compound  symmetry  system  functional  volume [Å³ per atom]  experiment
TbAl4  Imma  -1% biaxial strain in the (001) plane  MACE-MPA-0 (machine-learned potential)  18.8  -
NiIrHf$_2$  P4/mmm  -  DFT-PBE  16.8  -
MnHg$_5$Se$_2$Te$_4$  Cm  -  MACE-MPA-0 (machine-learned potential)  34.0  -
zirconium nitride fluoride (ZrNF)  F-43m  -  rSCAN  11.5  -
dialuminum trisulfide (Al$_2$S$_3$)  Cc  -  DFT-PBEsol  21.2  -
TiSi2-type titanium digermanide  -  -  DFT-PBE  16.2  volume = 15.97 Å³/atom (diffraction)
Nb$_3$TaAs$_2$P$_2$  Pmm2  -1.2% biaxial strain in the (001) plane  DFT-r2SCAN  16.5  -
2H-metallic silver  -  started as hcp  revPBE  18.4  volume = 17.81 Å³/atom (diffraction)
ZnMgO$_2$  Pm  -2% biaxial strain in the (010) plane  DFT-PBE  12.0  -
RuS2  Pnnm  -  DFT-PBEsol  15.0  RuS2 (Pa-3): volume = 14.72 Å³/atom (diffraction)
Cd3Mg4O7  Imm2  -  DFT-PBEsol  13.6  -
AlIn$_5$Sb$_6$  Cm  -  SevenNet-0 (machine-learned potential)  35.4  -
PtSeS  P3m1  +3% biaxial strain in the (0001) plane  r²SCAN+D3(BJ)  19.7  -
vanadium metal (V)  Im-3m  +0.5% biaxial strain in the (110) plane  DFT-PBEsol  13.0  unstrained V (Im-3m): volume = 13.83 Å³/atom (298 K, diffraction)
HfSn3O8  P2/m  +1.2% biaxial strain in the (001) plane  PET-MAD-S 1.6 (machine-learned potential)  12.3  -
MoW$_3$O$_{12}$  Pmmm  -0.5% uniaxial strain along [100]  CHGNet 0.3.0 (machine-learned potential)  14.3  -
AlBiGaScO$_6$  R3  -  SevenNet-l3i5 (machine-learned potential)  11.2  -
Ge$_3$Si  R3m  +1.2% biaxial strain in the (11-20) plane  SevenNet-0 (machine-learned potential)  22.9  -
NiPtCo$_2$  Pmmm  -  SevenNet-0 (machine-learned potential)  12.1  -
hafnium zirconate (HfZrO$_4$)  I4$_1$/a  -  MACE-MPA-0 (machine-learned potential)  11.5  -
CoIr2Si6  P-3m1  -  PET-OMat-S (machine-learned potential)  14.7  -
GaB3N4  Imm2  at 3 GPa  r²SCAN+rVV10  9.7  -
ZrGa2-type Al$_2$Ti  -  +1.5% biaxial strain in the (001) plane  DFT-PBEsol  15.9  unstrained Al2Ti (Cmmm): volume = 16.09 Å³/atom (diffraction)
GaNi$_2$La$_2$As  Imm2  +0.5% biaxial strain in the (001) plane  SevenNet-0 (machine-learned potential)  21.3  -
zinc-blende aluminium nitride  -  -  DFT-PBE  10.7  AlN (P63mc): volume = 10.43 Å³/atom (diffraction)
glaserite-type NaK$_3$Se$_2$O$_8$  P-3m1  -3% uniaxial strain along [1-100]  DFT-r2SCAN  15.5  unstrained NaK3Se2O8 (P-3m1): volume = 16.29 Å³/atom (diffraction)
Mo$_3$NbC$_2$N$_2$  P3m1  +0.8% uniaxial strain along [11-20]  DFT-PBEsol  10.3  -
hexagonal WSi2  P6222  -  DFT-r2SCAN  13.4  WSi2 (I4/mmm): volume = 13.48 Å³/atom (diffraction)
PtTi$_3$Si$_4$  Pm  -  DFT-PBEsol  14.5  -
Ti$_2$LiTe$_4$  Fd-3m  -  MACE-MPA-0 (machine-learned potential)  27.7  -
Cd2ZnSTe2  Imm2  -1% biaxial strain in the (001) plane  Stillinger-Weber (force field)  28.5  -
Co$_2$SrO$_3$  Cmmm  +1.6% biaxial strain in the (010) plane  DFT-PBE  13.7  -